Calculated properties

Within HSE06, the (110) surface plane of Ti₄TaAl₅ (space group No. 123) (7.9 Å film) is found to have a workfunction of 4.10 eV.
Within GFN1-xTB (tight binding), Bi2Te3 (space group Cm) is found to have a compression modulus of 60 GPa. As measured, Bi2Te3 (R-3m) has a bulk modulus of 37.4 GPa (at room temperature).
Neutral antisite sodium on the barium sublattice (Na(Ba)) (site 1 of 2) in NaBa₃Ru₂O₉ (space group No. 164) (30-atom cell) was studied in PBEsol+DMFT, where its maximum long-time d-shell magnetic moment in the paramagnetic phase equals 1.634 μB and its largest unscreened (instantaneous) d-shell local moment equals 2.208 μB.
The (100) surface plane of FeB (space group No. 63) (8.5 Å film) was studied in MS-B86bl, where its workfunction equals 4.31 eV. In experiments on FeB (Pnma), the work function is 3.6 eV.
Within PBEsol, a (100) film of RhAs (about 11 Å thick, with Zr for the outermost As) is found to have a workfunction of 2.99 eV.
The (110) surface plane of Sr₂V₂O₇ (space group No. 12) (17.6 Å film) was studied in r2SCAN, where its calculated bandgap energy equals 3.68 eV. In experiments on bulk Sr2V2O7 (P-1), the band gap is 2.97 eV (powder, UV-visible absorption edge).
Au₃Mg₄ (space group No. 69) was studied in r2SCAN, where its calculated bandgap energy equals 0.00 eV.
Within HSE06, YHo₂Cs₃Se₆ (space group No. 12) (remark: not the ground state) is found to have a net magnetization of 0.67 μ_B/atom.
Rb4ZrTiSb4 (space group I222) was studied in r2SCAN, where its volume equals 42.5 Å³/atom.
Neutral antisite tin on the platinum sublattice (Sn(Pt)) (site 2 of 5) in Pt₁₂GaSn₃ (space group No. 123) (32-atom cell) was studied in PBEsol, where its N(E) within ~0.4 eV of EF equals 0.497 states/eV per atom.
Silicon substituting for gallium (Si(Ga)) (site 1 of 2) in InGaAlP₃ (space group No. 6) (1 in 4) was studied in r2SCAN, where its lattice constant a equals 6.885 Å, its unit-cell edge length b equals 3.966 Å, its unit-cell parameter c equals 9.631 Å, its average nearest-neighbor distance at the 4-coordinate dopant site equals 2.327 Å and its volumetric strain based on volume per atom equals -0.673 %.
Neutral antisite zinc on the aluminum sublattice (Zn(Al)) in Zn₃Al (space group No. 123) (32-atom cell, Al-rich) was studied in PBEsol (remark: doubtful), where its E_form equals -0.10 eV.
BaNiF6 (space group R-3m) was studied in PBEsol, where its calculated bandgap energy equals 1.42 eV.
A sheet of 1T-Ta2CS2 (space group P-3m1) (3 layers) was studied in rVV10, where its N(E) within ~0.2 eV of EF equals 0.288 states/eV per atom.
Within MS2, GaAlPAs (space group P3m1) is found to have a calculated smallest direct gap of 1.521 eV.
The (101̄1) surface plane of Sn₄Bi₂P (space group No. 166) (11.0 Å film) was studied in vdW-DF-cx, where its calculated bandgap energy equals 0.00 eV.